Simulation summary

| Crystal | Space group | Case | Functional | Remark | Formation energy [eV per atom] | observed |
|---|---|---|---|---|---|---|
| Be2Mn | P63/mmc, #194 | - | PW91 | doubtful: it includes the strain energy of another functional's geometry | -0.2 | - |
| HNiO2 | C2/m, #12 | - | r²SCAN+rVV10 | doubtful: it includes the strain energy of another functional's geometry | -1.1 | HNiO2 (phase not stated): formation enthalpy -391.2 kJ/mol, or -1.014 eV/atom (298 K) |
| Ti5Cr2N7 | C2/m, #12 | ordered, space group C2/m, 33% unlike pairs | revPBE | doubtful: it includes the strain energy of another functional's geometry | -1.2 | - |
| CoPt4Ni3Si8 | Pm, #6 | - | GGA-PBE | - | -0.6 | - |
| Gd2Re3Os | P63/mmc | - | PBE+U | - | -0.1 | - |
| hawleyite (cadmium sulfide) | - | - | GGA-PBEsol | - | -0.6 | formation enthalpy -148 kJ/mol (give or take 0.022, at 298 K, by oxide melt solution calorimetry) |
| Mg3NAs | Pnma, #62 | - | PW91 | doubtful: it includes the strain energy of another functional's geometry | -0.9 | - |
| Ni4Cu3Sn7 | P3m1, #156 | - | DFT-LDA | doubtful: it includes the strain energy of another functional's geometry | 0.3 | - |